First-principles data

Calculations on a trigonal ZrTa2C3(11-20) slab (P-3m1, no. 164) (9.6 Å film) with r²SCAN yield a density of states within about 0.2 eV of the Fermi level of 0.335 states/eV per atom.
Calculations on the Zn_Ni defect in tetragonal CoNiAl2 (P4/mmm, no. 123) (1 in 8) with GGA-PBE yield a lattice constant a of 4.080 Å, a lattice constant c of 2.896 Å, a mean distance from the doped site to its 8 nearest neighbours of 2.563 Å and a change in volume per atom of 1.189 %.
With HSE06@PBE, we obtain for a 2D sheet of trigonal Ga2SeS (P-3m1, no. 164) (4 layers) a calculated band gap of 2.2 eV.
Calculations on a trigonal Te(0001) slab (P3_121, no. 152) (7.9 Å film) with GGA-PBEsol yield a surface energy of 0.7 J/m².
Calculations on a fluorite-type Al2Cu(111) slab (6.6 Å film) with r²SCAN yield a work function of 4.4 eV.
With DFT-LDA, we obtain for a 2D sheet of monoclinic InSe (C2/m, no. 12) (2 layers) an ionization energy of 5.5 eV.
With GGA-PBE, we obtain for the neutral V_Pb defect in rhombohedral SnPbSi6 (R3m, no. 160) (32-atom cell) (remark: doubtful) a net spin moment of the cell of 0.363 μB and a largest spin moment on one atom of 0.013 μB.
As measured, the (110) surface of AlSb (F-43m) has an electron affinity of 3.6 eV ((110) face, photoelectric threshold minus the band gap). With HSE, we obtain for the (110) surface of AlSb (F-43m) (10.9 Å film) an electron affinity of 4.1 eV.
Calculations on the neutral V_Ti defect (site 3 of 3) in orthorhombic Nb3Ti5Si8 (Cmmm, no. 65) (32-atom cell, from the pure elements) with r²SCAN yield a formation energy of 2.1 eV.
Calculations on the (010) surface of InAl2P3 (Imm2) (17.8 Å film) with PET-OMAD-S+D3(BJ) (machine-learned potential) yield a surface energy of 1.3 J/m².
Calculations on the neutral H_i defect in delafossite CuScO2 (R-3m, no. 166) (28-atom cell, from the pure elements) with revTPSS (remark: doubtful: it includes the strain energy of another functional's geometry) yield a formation energy of 0.9 eV.
Experimentally, Ca2Si (Pnma) has a band gap of 0.9 eV (298 K, from conductivity slope or optical absorption edge, not stated which). With HSE, we obtain for orthorhombic Ca2Si (Pnma) a calculated widest gap near the Fermi level of 0.709 eV and a calculated gap between filled and empty levels of 0.709 eV.